Computed values

PET-MAD-S 1.6 (machine-learned potential) predicts that C49 hafnium disilicide(001) (7.3 Å film) has a surface energy σ of 1.8 J/m².
DFT-PBE gives rubidium graphite(10-10) (space group P6/mmm) (8.6 Å film) a WF of 2.9 eV.
DFT-PBEsol gives C on the N site (next to 6 Zr) in HfZr3N4 (space group Pm-3m) (1 in 16) a mean density of states in a window of roughly ±0.4 eV centred on E_F of 0.305 states/eV per atom.
PBE+D3(BJ) predicts that MoSeTe (space group Cm) has a direction-averaged hole mass m_h (harmonic mean) of 1.456 m0.
rev-vdW-DF2 gives HfNbTiGeO8 (space group P222) (remark: doubtful: a missing or small moment may come from starting with too little spin, or none) a mean density of states in a window of roughly ±0.4 eV centred on E_F of 0.302 states/eV per atom, a DOS spin polarization near E_F of 34.50 % and a largest local spin magnetic moment μ_spin of 0.420 μ_B.
revPBE gives orthorhombic nickel monogermanide(010) (5.2 Å film) a WF of 4.3 eV.
Experimentally, bulk GaSe (P63/mmc) has a smallest direct gap of 1.97 eV (powder, diffuse reflectance). HSE06@PBE gives a sheet of beta-GaSe (space group P63/mmc) (4 layers) a calculated lowest direct band-gap energy E_dir of 1.872 eV.
PET-OMAD-S+D3(BJ) (machine-learned potential) predicts that MgZnTe2 (space group P3m1) has a cell volume per atom of 29 A^3/atom.
DFT-PBE gives the (010) surface of ReCoP (space group Pnma) (7.6 Å film) a mean density of states in a window of roughly ±0.2 eV centred on E_F of 0.937 states/eV per atom.
Experimentally, Cu (Fm-3m) has a volume of 11.81 Å³/atom (diffraction). DFT (LDA) gives fcc copper a cell volume per atom of 11 A^3/atom.
hybrid DFT (HSE06) predicts that Al7InN4P4 (space group Cm) has a calculated bandgap energy of 1.1 eV.
PBE0@PBE predicts that an ultrathin sheet of Sn2SSe3 (space group P2_1/m) (2 layers) has an ionization potential of 6.9 eV.
DFT (r2SCAN) gives substitutional La in fcc protactinium metal (1 in 27) a mean density of states in a window of roughly ±0.4 eV centred on E_F of 1.688 states/eV per atom.
MACE-MPA-0 (machine-learned potential) predicts that GeSc2Se2Te2 (space group Imm2) has a heat of formation of -1.0 eV per atom.
DFT-PBE predicts that calcium fluoride hydride(110) (space group F-43m) (7.6 Å film) (remark: doubtful: it includes the strain energy of another functional's geometry) has a surface energy σ of 0.5 J/m².
DFT (r2SCAN) predicts that Al on the Si site (site 9 of 9) in CSi3 (space group Pm) (1 in 18) (remark: doubtful: it includes the strain energy of another functional's geometry) has a ΔE_sub of -0.9 eV.